Simulation summary

When a (110) slab of CoFe (Pm-3m) (11.9 Å film) is calculated with DFT-PBE, the calculated VBM–CBM gap is 0.00 eV. Measurements on bulk CoFe (phase not stated) find a band gap of 0 eV (metallic, no gap).
We ran r²SCAN+D3(BJ) on a sheet of WSeTe (R3m) (3 layers) and found that its calculated VBM–CBM gap is 0.28 eV.
When a (100) slab of BAl2P2As (Imm2) (5.5 Å film) is calculated with DFT-PBE, the calculated VBM–CBM gap is 0.24 eV.
When zinc-blende ZnS (F-43m) is calculated with DFT-PBE, the calculated VBM–CBM gap is 2.23 eV. In experiments on it, the band gap is 3.68 eV (zincblende, 300 K).
We ran DFT (r2SCAN) on Ni2CuAl (Pmm2) and found that its calculated VBM–CBM gap is 0.00 eV.
When a (110) slab of NaCl (4.0 Å film) is calculated with DFT-PBE, the calculated VBM–CBM gap is 4.49 eV. Experimentally, bulk NaCl (Fm-3m) has a band gap of 9.1 eV.
We ran DFT-PBEsol on the (101) surface of Co2B (I4/mcm) (4.8 Å film) and found that its calculated VBM–CBM gap is 0.00 eV. In experiments on bulk Co2B (I4/mcm), the band gap is 0 eV (a metal, no gap).
When a (110) slab of Hf2RuNi (P4/mmm) (9.1 Å film) is calculated with RPBE, the calculated VBM–CBM gap is 0.00 eV.
When Li2O (Fm-3m) is calculated with DFT (LDA), the calculated VBM–CBM gap is 5.06 eV. When it is measured, the band gap is 8.0 eV.
We ran HSE06@PBE on the (101) surface of TlGaTe2 (I4/mcm) (10.5 Å film) and found that its calculated VBM–CBM gap is 0.91 eV. Experimentally, bulk TlGaTe2 (I4/mcm) has a band gap of 0.84 eV (thermal gap from electrical transport).
We ran DFT (r2SCAN) on a (010)-cut slab of CoTe2 (about 9 Å thick) and found that its calculated VBM–CBM gap is 0.00 eV.
We ran DFT-PBE on a (010) slab of Ta2O5 (Cmmm) (13.1 Å film) and found that its calculated VBM–CBM gap is 0.94 eV. Measurements on bulk Ta2O5 (phase not stated) find a band gap of 3.9 eV.